{"formula": "orthorhombic germanium monosulfide", "sg": "Pnma", "xc": "DFT-HSE06", "calculated least direct gap [eV]": 1.71, "calculated band gap with spin-orbit coupling [eV]": 1.71, "observed": "smallest direct gap 1.6 eV (single crystal, room-temperature absorption), band gap 1.77 eV (B16)"}
{"formula": "GaHfV₂N₂", "sg": "P6₃/mmc", "xc": "DFT-r2SCAN", "density [g/cm³]": 8.60, "cohesive energy [eV/atom]": 5.87, "states at Fermi level [per eV per atom]": 0.257}
{"formula": "Ba₄CaLaFe₆O₁₆", "sg": "P4/mmm", "case": "native oxygen interstitial", "xc": "r2SCAN+U", "binding energy of one added O atom [eV]": 0.13, "volume that one added O atom takes up [Å³]": 0.4, "change of the cell's net moment with one O atom added [μB]": -0.26, "size of the change of volume on adding one O atom [Å³]": 0.4}
{"formula": "K₂Ba₃Hf₂O₅ClF₅", "sg": "P4/nmm", "xc": "r2SCAN+rVV10", "energy of formation [eV per atom]": -3.64}
{"formula": "LaInTe₂", "sg": "R3̄m", "xc": "r2SCAN+rVV10", "net moment [μB per atom]": 0.00}
{"formula": "Ta7Tl2C6", "sg": "P-3m1", "xc": "DFT-r2SCAN", "volume [Å³ per atom]": 13.4}
{"formula": "calcium indate (CaIn₂O₄)", "sg": "Fd3̄m", "xc": "DD-RSH-CAM with spin-orbit coupling", "calculated band gap [eV]": 4.94, "observed": "CaIn2O4 (Pnma): band gap 3.2 eV (powder, approximate, RuO2-loaded photocatalyst)"}
{"formula": "Mg2ZrTe4", "sg": "Cmmm", "xc": "r2SCAN+rVV10", "mean surface energy of the equilibrium shape [J/m²]": 0.44, "share of the equilibrium shape on its main form of face [%]": 32, "flatness of the equilibrium shape": 1.06, "elongation of the equilibrium shape": 1.18, "sphericity of the equilibrium shape": 0.89, "formation energy of a 5 nm particle [eV per atom]": -0.871}
{"formula": "Sb₈Te", "sg": "P3̄m1", "xc": "r2SCAN+rVV10", "volume [Å³ per atom]": 29.9}
{"formula": "thulium pyrogermanate (Tm₂Ge₂O₇)", "sg": "Fd3̄m", "xc": "DFT-r2SCAN", "bulk modulus [GPa]": 227}
{"formula": "TlTaF8", "sg": "P-1", "xc": "DFT-r2SCAN", "energy of formation [eV per atom]": -2.86}
{"formula": "CrRu15GaGe15", "sg": "R3", "xc": "r2SCANh", "density [g/cm³]": 10.01, "energy above competing phases [meV/atom]": 30}
{"formula": "(111̄) Y₅Ni₂ surface", "sg": "C2/c", "case": "no spin", "xc": "DFT-r2SCAN", "work function [eV]": 3.01}
{"formula": "KLi11Au6Sn6", "sg": "P-3m1", "xc": "r2SCAN+rVV10", "shear modulus [GPa]": 20, "Young's modulus [GPa]": 53}
{"formula": "cesium tetrabromothallate(III) (CsTlBr₄)", "sg": "P2₁/c", "xc": "DFT-r2SCAN", "electronic permittivity by r2SCAN": 3.62}
{"formula": "SrCa₃Lu₈O₁₆", "sg": "Pmn2₁", "case": "site: Ca1", "xc": "r2SCAN+U ΔSCF, scaled to measurement", "energy of Ce³⁺'s lowest 4f-5d absorption [eV]": 2.93, "energy of Ce³⁺'s 5d-4f emission [eV]": 2.63}
{"formula": "hafnium titanate (HfTiO₄)", "sg": "Cmmm", "xc": "DFT-r2SCAN", "net moment [μB per atom]": 0.00}
{"formula": "Ti₃Cr₂Tc₂", "sg": "R3̄m", "xc": "DFT-r2SCAN", "shear modulus [GPa]": 77, "Young's modulus [GPa]": 196}
{"formula": "sodium arsenide (Na₃As)", "sg": "P6₃cm", "xc": "r2SCAN+rVV10", "energy of formation [eV per atom]": -0.55, "observed": "formation enthalpy -200 kJ/mol, or -0.53 eV/atom (powder, experimental enthalpy quoted from thermochemical tables)"}
{"formula": "Be₂GaGeSiN₅", "sg": "P2₁", "xc": "DFT-r2SCAN", "density [g/cm³]": 4.63, "energy above competing phases [meV/atom]": 23, "cohesive energy [eV/atom]": 5.27}
{"formula": "Al₂Si₂O₇", "sg": "P2₁/c", "xc": "r2SCAN0", "net moment [μB per atom]": 0.00}
{"formula": "CaBe₅N₄", "sg": "I4̄", "xc": "DD-r2SCANH", "calculated band gap [eV]": 4.71}
{"formula": "Tb3Pd3Ga8", "sg": "Imm2", "case": "(132) surface", "xc": "DFT-r2SCAN", "surface energy [J/m²]": 1.12}
{"formula": "CsGdRu₄Si₄", "sg": "P4/mmm", "xc": "DFT-r2SCAN", "bulk modulus [GPa]": 65}
{"formula": "LaYZr₂S₆", "sg": "P2₁/m", "xc": "DFT-r2SCAN", "shear modulus [GPa]": 43, "Young's modulus [GPa]": 110}
{"formula": "(210) spinel magnesium indium oxide surface", "sg": "Fd3̄m", "xc": "DFT-r2SCAN", "surface energy [J/m²]": 1.47}
{"formula": "ZnBeSnSiN4", "sg": "Pc", "case": "Al on Si's site", "xc": "r2SCAN, against HSE06's band edges", "defect's acceptor level, above the valence-band top [eV]": 0.68, "defect's deepest level, from the nearer band edge [eV]": 0.68}
{"formula": "titanium tetrafluoride (TiF₄)", "sg": "P1", "case": "(101̄)-oriented surface", "xc": "r2SCAN+U+rVV10", "surface energy [J/m²]": 0.29}
{"formula": "KNa₃B₃C₂₁", "sg": "Cm", "xc": "DFT-r2SCAN", "energy of formation [eV per atom]": -0.11}
{"formula": "(102) Cs₅Ge₃ surface", "sg": "C2", "xc": "DFT-r2SCAN", "work function [eV]": 1.59}
{"formula": "(010) Sc₇Pd₃₉BeSn₈Si surface", "sg": "Imm2", "xc": "DFT-PBEsol", "work function [eV]": 4.65}
{"formula": "Hf₂In₃B₂", "sg": "P6̄m2", "xc": "DFT-r2SCAN", "net moment [μB per atom]": 0.00}